First-principles data

When GaInSc₂O₆ (R3) (+1% biaxial strain in the (0001) plane) is calculated with r²SCAN, the computed E_gap is 3.81 eV. When La2CoTi3O10 (I-4m2) is calculated with PBEsol, the average volume per atom is 12.0 Å³/atom. We ran rSCAN on HfTi5C3N3 (Cm) (+3.6% biaxial strain in the (100) plane) and found that its N(E) within ~0.4 eV of EF is 0.314 states/eV per atom. When MoSeTe (P6̄m2) is calculated with r²SCAN (remark: doubtful: it includes the strain energy of another functional's geometry), the E_form is -0.49 eV atom⁻¹. When ZnAg₂SiSe₄ (C2) (I-4 order) is calculated with PBE, the unit cell dimension a is 8.496 Å, the unit cell dimension b is 11.03 Å, the unit cell dimension c is 6.008 Å, the density is 5.215 g/cm3 and the mean nearest-neighbor separation is 2.430 Å. When a freestanding sheet of TaTeSe is calculated with LDA, the lowest zone-center optical phonon frequency (negative if imaginary) is 110.0 1/cm. We ran HSE06@PBE on Pb₂AsTaO₆ (Amm2) and found that its computed E_gap is 1.45 eV. We ran PBE on wurtzite indium monoarsenide (P6₃mc) and found that its density is 5.315 g/cm3, its mean nearest-neighbor separation is 2.678 Å, its unit cell dimension a is 4.368 Å, its unit cell dimension c is 7.175 Å and its mean distance between the arsenic site and the 4 closest atoms is 2.680 Å. When it is measured, a = 4.274 Å (wurtzite). When InAs (F-43m) is measured, the density is 5.66 g/cm³ (given as specific gravity). When AgCrSe₂ (silver chromium diselenide) (R3̄m) is calculated with revPBE, the highest spin magnetic moment among all atomic sites is 3.085 μ_B. Experiment gives AgCrSe2 (R3m) an ordered moment of 2.55 μB (for Cr, powder neutron diffraction). We ran PBE on zinc-blende silver monoiodide (started as zinc blende) (remark: doubtful: it includes the strain energy of another functional's geometry) and found that its relative energy vs. the wurtzite polymorph is -0.97 meV per atom. When ScTaO4 (P-4m2) is calculated with HSE06, the computed E_gap is 4.06 eV. When tetragonal PbTiO3 (P4mm) (+3% biaxial strain in the (001) plane) is calculated with PBEsol (remark: doubtful; without LO-TO splitting), the ω_max(Γ) is 597 1/cm. As measured, unstrained PbTiO3 (tetragonal, P4mm) has a highest zone-centre phonon of 794 cm⁻¹ (single crystal, A1(LO3) mode, Raman). When SrCaCo2O5 (Pmmm) (-1.6% biaxial strain in the (001) plane) is calculated with MACE-MPA-0 (machine-learned potential), the total energy per atom referenced to zero strain is 4.928 meV per atom and the mean in-plane stress σ∥ (positive = tensile) is -4.054 GPa. We ran PET-OMat-S (machine-learned potential) on MoW₂Ta₂N₅ (C2) and found that its lowest zone-center optical phonon frequency (negative if imaginary) is 142.5 1/cm. We ran r²SCAN on w-BN (P63mc) (+3% uniaxial strain along [0001]) (remark: without LO-TO splitting) and found that its ω_max(Γ) is 1123 1/cm. Measurements on unstrained BN (hexagonal, AA' stacking, P63/mmc) find a highest zone-centre phonon of 1367 cm⁻¹ (infrared spectroscopy). When BaMg14Ga (Amm2) (+0.5% biaxial strain in the (010) plane) is calculated with LDA, the unit cell dimension a is 10.22 Å, the unit cell dimension b is 6.274 Å, the unit cell dimension c is 11.65 Å, the density is 2.435 g/cm3, the mean nearest-neighbor separation is 3.027 Å and the minimum first-shell coordination distance d_min of Mg is 2.813 Å.